Simulation summary

Task: estimate the PBE result for ceria (CeO<sub>2</sub>) (remark: without LO-TO splitting).
Answer: highest-frequency Γ mode without LO–TO splitting 417 cm-1
Experiment gives it a highest zone-centre phonon of 464 cm⁻¹ (cubic fluorite, ceramic, 300 K, Raman scattering).

Q: What does PBEsol give for WCrN<sub>2</sub> [P-6m2, #187]?
A: The computed energy gap is 0.0 eV.